With GGA-PBEsol, we obtain for hexagonal CoAl in #194 (ferromagnetic (11-20) planes stacked antiferromagnetically) a mass per unit volume of 5.992 g cm⁻³ and a mean nearest-neighbour (NN) spacing of 2.467 Å. In the lab, CoAl (Pm-3m) shows a density of 6.1 g/cm³.
Calculations on bcc Al with r²SCAN yield a mass per unit volume of 2.778 g cm⁻³, a mean nearest-neighbour (NN) spacing of 2.757 Å, a cell parameter a of 3.183 Å and a shortest distance between aluminum and a neighbouring atom of 2.757 Å. In the lab, Al (cubic, Fm-3m) shows a density of 2.7 g/cm³ (293 K).
With GGA-PBE, we obtain for tetragonal Sr₂HfTiO₆ in #99 a mass per unit volume of 6.223 g cm⁻³, a mean nearest-neighbour (NN) spacing of 2.143 Å, a cell parameter a of 4.053 Å, a lattice parameter c of 8.082 Å and a shortest distance between titanium and a neighbouring atom of 1.877 Å.
Calculations on cubic Ag₂O in #224 (ε_biax = -1.6% in the (001) plane) with GGA-PBEsol yield a mass per unit volume of 7.408 g cm⁻³, a mean nearest-neighbour (NN) spacing of 2.037 Å, a minimum distance from O to its nearest neighbors of 2.037 Å, a longest O–X distance (X = first-shell neighbor) of 2.037 Å and a relative change in the (001) interplanar spacing of 3.120 %. In the lab, unstrained Ag2O (cubic, Pn-3m) shows a density of 7.2 g/cm³ (298 K).
Calculations on cubic antiperovskite Ca₃NBi with GGA-PBE yield a mass per unit volume of 4.795 g cm⁻³, a mean nearest-neighbour (NN) spacing of 2.662 Å, a cell parameter a of 4.917 Å and a mean bond length between the Bi site and its 12 nearest neighbours of 3.477 Å. Experimentally, Ca3NBi (Pm-3m) has a = 4.888 Å (powder X-ray diffraction).
With PBE+D3(BJ), we obtain for BiScPI in P3m1 a mass per unit volume of 6.363 g cm⁻³, a mean nearest-neighbour (NN) spacing of 2.860 Å, a cell parameter a of 3.856 Å, a lattice parameter c of 25.04 Å and an average Sc-site bond length (first coordination sphere) of 2.849 Å.
Calculations on orthorhombic Pd₂NiSn in #59 with GGA-PBEsol yield a mass per unit volume of 11.04 g cm⁻³, a mean nearest-neighbour (NN) spacing of 2.700 Å, a cell parameter a of 4.489 Å, a lattice constant b of 5.571 Å, a lattice parameter c of 4.695 Å and a mean bond length between the Pd site and its 12 nearest neighbours of 2.750 Å.
With GGA-PBEsol, we obtain for rhombohedral SnGeSe₂ in #166 a mass per unit volume of 6.081 g cm⁻³, a mean nearest-neighbour (NN) spacing of 2.845 Å, a cell parameter a of 4.063 Å, a lattice parameter c of 20.01 Å and a mean bond length between the Se site and its 6 nearest neighbours of 2.880 Å.
Calculations on TiTaIr4 in F-43m with GGA-PBE yield a mass per unit volume of 17.19 g cm⁻³, a mean nearest-neighbour (NN) spacing of 2.718 Å, a cell parameter a of 7.278 Å and a mean bond length between the Ir site and its 6 nearest neighbours of 2.573 Å.
Calculations on Ni6MnSe8 in Fm-3m with GGA-PBE yield a mass per unit volume of 6.904 g cm⁻³, a mean nearest-neighbour (NN) spacing of 2.479 Å, a cell parameter a of 9.998 Å and an average Se-site bond length (first coordination sphere) of 2.493 Å.
Calculations on B2 VFe (ε_biax = -1% in the (001) plane) with GGA-PBEsol yield a mass per unit volume of 7.800 g cm⁻³, a mean nearest-neighbour (NN) spacing of 2.454 Å, a minimum distance from Fe to its nearest neighbors of 2.454 Å, a longest Fe–X distance (X = first-shell neighbor) of 2.454 Å and a relative change in the (001) interplanar spacing of 1.446 %.
Calculations on trigonal Sc₂InN₃ in #164 with GGA-PBEsol yield a mass per unit volume of 5.889 g cm⁻³, a mean nearest-neighbour (NN) spacing of 2.246 Å, a cell parameter a of 3.216 Å, a lattice parameter c of 7.765 Å and a mean bond length between the In site and its 6 nearest neighbours of 2.306 Å.